DFT results

rock-salt BaO [Fm-3m], -2.4% biaxial strain in the (001) plane by DFT (r2SCAN) -> average volume per atom 20.7 Å³ per atom
LiCuS [Cmcm] by hybrid DFT (HSE06) -> average volume per atom 14.8 Å³ per atom
V2CGe MAX phase by SevenNet-0 (machine-learned potential) -> average volume per atom 11.9 Å³ per atom
CdCu [P-6m2] by DFT (PBEsol) -> Debye temperature Θ_D from the average sound velocity 250.1 K
Dy4Pt4BiSb3 [P-43m] by DFT (r2SCAN) -> average volume per atom 24.3 Å³ per atom
CdHgZn2Te4 [P-42m] by Stillinger-Weber (force field) (remark: without LO-TO splitting) -> highest Γ-point phonon frequency 261 cm^-1
Y2ZrRh3 [P-3m1] by DFT (r2SCAN) -> average volume per atom 19.2 Å³ per atom
10H-silicon carbide [P3m1], -0.5% biaxial strain parallel to (10-10) by DFT (r2SCAN) -> average volume per atom 10.2 Å³ per atom [experiment: unstrained SiC (P3m1): volume 10.34 Å³/atom (diffraction)]
cubic hafnium(IV) nitride [I-43d], uniaxially strained by +1.5% along [110] by GW (G0W0 from r²SCAN) -> calculated smallest direct gap 1.592 eV [experiment: unstrained Hf3N4 (cubic (c-Hf3N4), I-43d): band gap 1.8 eV]
Nb3Ru [P4/mmm] by WC -> average volume per atom 16.4 Å³ per atom
Na2NiO2 [P-3m1] by DFT (r2SCAN) -> theoretical density 3.170 g/cm^3, mean nearest-neighbour distance 2.125 Å, lattice constant a 3.103 Å, length of lattice vector c 8.583 Å, average distance from the Na site to its 4 nearest neighbors 2.389 Å
Pd9Al2In [Immm] by PET-MAD-S 1.6 (machine-learned potential) -> Debye temperature Θ_D from the average sound velocity 300.9 K